Computed values

tetragonal BiAgF4 (P4/mmm, no. 123) was studied in r2SCAN0, where its calculated band gap equals 4.95 eV. minium (trilead tetraoxide) was studied in G0W0 with spin-orbit coupling, where its calculated band gap equals 2.46 eV. In experiments on it, the band gap is 2.1 eV (powder, optical). tetragonal BeHgSe2 (I-42d, no. 122) was studied in evGW0, where its calculated band gap equals 2.23 eV. Within r2SCAN+rVV10, pseudocubic Si3P4 (P-43m, no. 215) is found to have a calculated band gap of 0.55 eV. trigonal Cr2PtO8 (P-3, no. 147) was studied in HSE, where its calculated band gap equals 2.57 eV. Within r2SCAN0, Na2WO4 (Fd-3m) is found to have a calculated band gap of 8.00 eV. Within HSE, Ca2CrWO6 (P21/c) is found to have a calculated band gap of 0.67 eV. Within HSE, rhombohedral Nb7TaLi8O24 (R3, no. 146) is found to have a calculated band gap of 5.51 eV.